At the LDA level, RbHgInF6 (P312) shows a volume of 18.5 Å³ per atom.

According to PBEsol, Nb7Pt (P4/mmm) has a volume of 17.2 Å³ per atom.

At the PBEsol level, MgZn2O3 (Pmn21) shows a volume of 11.8 Å³ per atom.

According to r²SCAN, Y2ScAlN4 (R3m) has a volume of 12.2 Å³ per atom.

At the PBEsol level, La4N2O3 (C2/m) shows a volume of 18.8 Å³ per atom.

According to PBEsol, InAl4N2As3 (R3m) has a volume of 18.5 Å³ per atom.

According to r²SCAN, NaGdSe2 (R-3m) has a volume of 26.1 Å³ per atom.

According to r²SCAN, ZrTiNi2Ge4 (P4mm) has a volume of 15.3 Å³ per atom.

According to mBEEF, wurtzite magnesium telluride (P63mc) (under 1 GPa pressure) has a volume of 32.9 Å³ per atom. In the lab, MgTe (P63mc) at ambient pressure shows a volume of 33.00 Å³/atom (diffraction).

At the LDA level, dinickel boride (Ni2B) (I4/mcm) (under 8 GPa pressure) shows a volume of 8.1 Å³ per atom. In the lab, Ni2B (I4/mcm) at ambient pressure shows a volume of 8.82 Å³/atom (diffraction).

According to PET-MAD-S 1.6 (machine-learned potential), BaGa2S2Te2 (Cccm) has a volume of 31.4 Å³ per atom.

At the r²SCAN level, MgHg2Be2S5 (Imm2) shows a volume of 20.2 Å³ per atom.

According to r²SCAN, Ga2SSe2 (I41md) has a volume of 27.7 Å³ per atom.

At the HSE06+D3(BJ) level, VMoNbS6 (Cm) (-2% biaxial strain parallel to (001)) shows a volume of 16.1 Å³ per atom.

At the MACE-MPA-0 (machine-learned potential) level, MgGa2S2Te2 (C2) shows a volume of 28.1 Å³ per atom.

According to r²SCAN+rVV10, NiCo4 (I4/m) has a volume of 10.6 Å³ per atom.